When a neutral Mg vacancy in MgIn2HfO6 (R3) (40-atom cell) is calculated with optB86b-vdW, the net spin moment of the cell is 2 μB and the largest spin moment on one atom is 0.279 μB. When CaLa6Te8 (I4/mmm) is calculated with HISS (remark: doubtful), the density of states within about 0.4 eV of the Fermi level is 0.332 states/eV per atom. When a neutral W-on-Nb antisite (site 3 of 3) in TaNb3W2C3 (P3m1) (36-atom cell) is calculated with BLYP, the density of states within about 0.4 eV of the Fermi level is 0.399 states/eV per atom. We ran optB88-vdW on a SrTl$_3$(111) slab (Pm$\bar{3}$m, No. 221) (8.4 Å thick) (remark: doubtful: it includes the strain energy of another functional's geometry) and found that its surface energy is 0.54 J/m2. We ran r2SCAN on Mo$_6$Cr$_7$ (R$\bar{3}$m, No. 166) and found that its bulk modulus is 272 GPa. We ran r2SCAN on a neutral As vacancy (site 2 of 4) in In6PAs4Sb (P3m1) (36-atom cell) and found that its mean outward shift of the defect site's first shell of neighbours is -0.328 Å and its largest shift of a host atom is 0.354 Å. We ran mTASK on the Pd$_\text{Y}$ defect in zircon-type YVO$_4$ (substituted fraction x = 1/8) and found that its net spin moment of the cell is 1 μB and its largest spin moment on one atom is 0.641 μB. We ran r2SCAN on a vanadium-on-Cd substitution (site 1 of 3) in MgCd$_5$Te$_6$ (R3, No. 146) (substituted fraction x = 1/10) and found that its net spin moment of the cell is 3 μB and its largest spin moment on one atom is 2.706 μB. When Mg$_2$Al$_2$S$_2$Se$_3$ (P$\bar{3}$m1, No. 164) is calculated with rVV10, the elastic constant C13 is 16.13 GPa, the elastic constant C33 is 60.70 GPa, the elastic constant C44 is 12.78 GPa and the Poisson's ratio (Hill average) is 0.274. We ran BEEF-vdW on the neutral Ba$_\text{i}$ defect in Ba$_2$Ag$_3$ZnAl$_4$ (P$\bar{4}$m2, No. 115) (30-atom supercell) and found that its density of states within about 0.4 eV of the Fermi level is 0.521 states/eV per atom. We ran PBEsol on Cl substituting for Se in In2TeSe (R-3m) (1 in 7) and found that its substitution energy is -0.18 eV. We ran r2SCAN+SOC on Ir$_2$AuZn$_3$ (P4/mmm, No. 123) and found that its density of states within about 0.4 eV of the Fermi level is 0.337 states/eV per atom. When Cr$_2$Pd$_5$Pt (I4/mmm, No. 139) is calculated with PBEsol (remark: not the ground state), the elastic Debye temperature is 377.3 K and the highest zone-centre vibration of the computed cell is 263.0 cm⁻¹. We ran HSE06 on a Ba$_2$NH(11$\bar{2}$0) slab (P$\bar{3}$m1, No. 164) (5.8 Å thick) and found that its electron affinity is 1.07 eV. We ran PBEsol on Al$_3$In$_2$GaN$_2$As$_4$ (Cm, No. 8) and found that its formation energy is -0.17 eV/atom. When La$_2$Y$_3$PdPt (P$\bar{1}$, No. 2) is calculated with PET-OMat-S (machine-learned potential), the transverse speed of sound in a polycrystal is 1.770 km/s and the elastic Debye temperature is 192.4 K. In the lab, CaCuIn2 (Cmcm) shows a volume of 22.09 Å³/atom (diffraction). When CaCuIn$_2$ (Cmcm, No. 63) is calculated with MACE-MPA-0 (machine-learned potential), the volume is 22.7 Å³/atom. When Y$_6$MnAs$_2$ (P$\bar{6}$2m, No. 189) is calculated with MACE-MPA-0 (machine-learned potential), the formation energy is -0.62 eV/atom. We ran PBEsol on Ti$_3$RhCo$_2$Ir$_6$ (P2/m, No. 10) and found that its volume is 13.4 Å³/atom. When a Pb$_2$Sn$_2$SSe$_3$(110) slab (P4mm, No. 99) (11.9 Å thick) is calculated with HSE06, the electron affinity is 3.23 eV. When Mo$_3$WOs$_2$Te$_8$ (P1, No. 1) is calculated with HSE06, the mean electron effective mass is 0.77 m_e. We ran r2SCAN on the (10-11) surface of Ti2N (P-31m) (6.5 Å film) and found that its work function is 2.93 eV. When Mg$_3$Ta$_2$TiOs$_6$ (Cmmm, No. 65) is calculated with r2SCAN+SOC, the calculated band gap is 0.00 eV. When a Ca$_2$AlF$_8$(100) slab (C2/m, No. 12) (8.8 Å thick) is calculated with HSE06, the calculated band gap is 0.00 eV.